Calculated properties

Formula, Symmetry, System, Method, Remark, Result, observed
Li2CuVS3Se, Cm, -, AM05, -, mean electron mass 2.04 electron masses, -
Zr3Ga, Pmmn, on the lattice of Ti3Ga, DFT (PBEsol), -, density of states within about 0.2 eV of the Fermi level 0.927 states/eV per atom, -
MgHgGe2P4, I-4, -, DFT (r2SCAN), -, volume 22.2 Å³ per atom, -
ZrTiRh, P4/nmm, -, DFT (r2SCAN), -, lowest optical phonon at the zone centre (negative if imaginary) 89.52 cm⁻¹, -
ordered Sr0.5Ca0.5BiO3, R3, (10-10) in-plane biaxial strain of -0.75%, hybrid DFT (HSE06), -, volume 15.1 Å³ per atom, -
SrGeSe2, Cm, -, PET-OMAD-S (machine-learned potential), without LO-TO splitting, top optical phonon 182 cm⁻¹, -
CuIrNi2Al4, Pmm2, -, MACE-MPA-0 (machine-learned potential), -, lowest optical phonon at the zone centre (negative if imaginary) 55.35 cm⁻¹, -
Rb2PbF2Cl2, I4/mmm, -, SevenNet-l3i5 (machine-learned potential), -, lowest optical phonon at the zone centre (negative if imaginary) -29.68 cm⁻¹, -
ZrS, P4/nmm, -, mBEEF, doubtful, mean Fermi velocity 4.877 10⁵ m/s, -
BaSrB2Se5, P1, at the lattice parameters of BaSrB2S5, hybrid DFT (HSE06), -, calculated band gap 2.50 eV, -
LaPtGe2Sn, I4mm, -, DFT (r2SCAN), -, lowest optical phonon at the zone centre (negative if imaginary) 60.23 cm⁻¹, -
LiSrP, P63/mmc, -, DFT (r2SCAN), -, median energy of the optical transitions 4.241 eV, -
MoNi2, Cmcm, -, DFT (PBEsol), -, bulk modulus 262 GPa, -
HfTi2GeC4, P3m1, at the lattice parameters of HfTi2SiC4, HISS+SOC, -, calculated smallest direct gap 1.830 eV, -
SrCaSc4O8, F-43m, +2.25% biaxial strain in the (110) plane, PET-OMat-S (machine-learned potential), -, lowest optical phonon at the zone centre (negative if imaginary) 139.1 cm⁻¹, -
ordered PbS0.25Se0.5Te0.25, P-4m2, -, PBEsol+U+SOC, -, lowest optical phonon at the zone centre (negative if imaginary) -27.49 cm⁻¹, -
HfCoNiSi3, R3m, "+1% (0001) biaxial strain, out-of-plane dimension fixed", DFT (PBEsol), -, "density of states within about 0.2 eV of the Fermi level 0.358 states/eV per atom; energy relative to the unstrained cell 3.310 meV/atom; mean in-plane stress, positive in tension 3.649 GPa", -
half-Heusler NaCdAs, -, -, AM05, -, volume 23.3 Å³ per atom, NaCdAs (Pnma): volume = 22.71 Å³/atom (diffraction)
SnWS4, Cm, -, hybrid DFT (HSE06), doubtful: it includes the strain energy of another functional's geometry, energy of formation -0.27 eV per atom, -
Ga3AlN3As, Pm, -, HISS+SOC, doubtful, calculated band gap 0.38 eV, -
LaAl2Si2, P-3m1, "+3% (0001) biaxial strain, out-of-plane dimension fixed", PET-MAD-S 1.6 (machine-learned potential), without LO-TO splitting, top optical phonon 321 cm⁻¹, -
BeCdO2, I-42d, at 12 GPa, G0W0+BSE, -, refractive index at 589 nm with excitons 2.090, -
CsYSnCl6, P312, -1.5% biaxial strain in the (0001) plane, DFT (r2SCAN), -, strain normal to the (0001) plane 2.593 %, -
BaPt2Al2, I4/mmm, -, DFT (r2SCAN), -, calculated band gap 0.00 eV, -